Ca2BiSb2 (Immm) | optB88-vdW | volume per atom: 31.5 Å3/atom
AlGaSbBi (I212121) | HSE06 hybrid DFT | volume per atom: 30.5 Å3/atom
ZnMoO4 (P2/c), -1.5% biaxial strain in the (100) plane | HSE06 hybrid DFT | volume per atom: 10.8 Å3/atom [lab value: unstrained ZnMoO4 (P-1): volume 14.27 Å³/atom (diffraction)]
BaRhInSn (R3m) | r2SCAN meta-GGA | volume per atom: 28.5 Å3/atom